DFT results

compound; space group; system; functional; remark; result; measured
YSc₂GaN₄; Cm, #8; at 4 GPa; PBEsol; -; mean atomic volume 11.4 Å^3/atom; -
titanite-type MnSi₂O₅; -; spins alternating (001) planes; PBEsol; -; "mass density 4.047 g/cm3; mean nearest-neighbour distance 1.709 angstrom"; -
RuCoNi; I4mm, #107; -; PET-OMat-S (machine-learned potential); -; formation energy 0.14 eV/atom; -
GaInO₃; R3c, #161; on the lattice of ScInO3; LDA; -; calculated E_g^dir 1.134 eV; unstrained GaInO3 (β-Ga2O3 type, C2/m): band gap = 3.3 eV (approximate)
SrCaF₄; R-3m, #166; -; PET-MAD-S 1.6 (machine-learned potential); -; formation energy -4.26 eV/atom; -
PdAu₂In₃; R3m, #160; +0.5% biaxial strain in the (0001) plane; PBE; -; "lattice constant a 4.629 angstrom; lattice constant c 22.45 angstrom; mass density 10.10 g/cm3; mean nearest-neighbour distance 2.763 angstrom; shortest In nearest-neighbour distance 2.721 angstrom; maximum first-shell In–neighbour separation r_max 3.474 angstrom"; -
CuAu-ordered AlGaAs₂; P-4m2, #115; -; GFN1-xTB (tight binding); -; lowest zone-center optical phonon frequency (negative if imaginary) 56.56 cm-1; -
Y₂BiO₂; I4/mmm, #139; +1.5% biaxial strain in the (001) plane; LDA; without LO-TO splitting; highest phonon wavenumber at q = 0 (without LO–TO splitting) 540 cm-1; -
wurtzite AlSb; P6₃mc, #186; -; LDA; without LO-TO splitting; highest phonon wavenumber at q = 0 (without LO–TO splitting) 324 cm-1; AlSb (F-43m): highest zone-centre phonon = 319 cm⁻¹ (infrared reststrahlen reflectivity)
bcc Pb; -; -; PBE; -; "mass density 10.88 g/cm3; mean nearest-neighbour distance 3.450 angstrom; lattice constant a 3.984 angstrom; ⟨d⟩ from the Pb site to its 8 NNs 3.450 angstrom"; Pb (Fm-3m): density = 11.3 g/cm³ (300 K)
CuCrS₂; R3m, #160; +3% biaxial strain in the (0001) plane; r2SCAN; -; mean atomic volume 17.0 Å^3/atom; unstrained CuCrS2 (R3m): volume = 16.35 Å³/atom (diffraction)
Sn₃Si₅C₄Ge₄; P3m1, #156; at 7.5 GPa; PET-OMAD-S (machine-learned potential); -; mean atomic volume 16.3 Å^3/atom; -
CoNiSi₄; R-3m, #166; -2.4% biaxial strain in the (11-20) plane, other dimensions held; PBE; -; "electronic DOS in a window of about ±0.4 eV centered on the Fermi energy 0.195 states/eV per atom; E(ε) − E(0) 19.92 meV/atom; average in-plane stress (σ_xx + σ_yy)/2 (tensile > 0) -10.80 GPa"; -
IrCrO4; Cmmm; -; PBEsol; not the ground state; calculated band gap E_g 0.00 eV; -
CuSe₂O₅; C2/c, #15; -; SevenNet-0+D3(BJ) (machine-learned potential); not the ground state; mean atomic volume 13.5 Å^3/atom; volume = 13.97 Å³/atom (292 K, diffraction)
CsLuSn₂O₆; Amm2, #38; at 1.5 GPa; AM05; -; calculated band gap E_g 0.57 eV; -
Sn₂GeGa; Cm, #8; -; PBE+D3; -; mean atomic volume 23.6 Å^3/atom; -
Li₄Fe₄As₃Bi; P4mm, #99; spins ferromagnetic; rVV10; -; magnetic moment per atom 0.11 μB/atom; -
cristobalite-like BPO₄; -; -1.6% biaxial strain in the (001) plane; PBEsol; -; mean atomic volume 10.4 Å^3/atom; unstrained BPO4 (I-4): volume = 10.38 Å³/atom (diffraction)
In₄PSb₃; P3m1, #156; -; vdW-DF2; -; electronic DOS in a window of about ±0.2 eV centered on the Fermi energy 0.092 states/eV per atom; -
ScGaAlN₃; I4mm, #107; -2% biaxial strain in the (001) plane; PBE; -; hole effective mass (harmonic mean over directions) 0.301 m_0; -
Al₄Se₃Te₃; P2/m, #10; +1% biaxial strain in the (001) plane, other dimensions held; PBE+D3(BJ); -; "electronic DOS in a window of about ±0.2 eV centered on the Fermi energy 0.190 states/eV per atom; E(ε) − E(0) 1.940 meV/atom; average in-plane stress (σ_xx + σ_yy)/2 (tensile > 0) 1.340 GPa"; -
CsCl-type TaMo; -; -; EAM (force field); without LO-TO splitting; highest phonon wavenumber at q = 0 (without LO–TO splitting) 174 cm-1; -
Cd₄Te₃Se; P-43m, #215; +3% biaxial strain in the (111) plane, other dimensions held; LDA; without LO-TO splitting; highest phonon wavenumber at q = 0 (without LO–TO splitting) 157 cm-1; -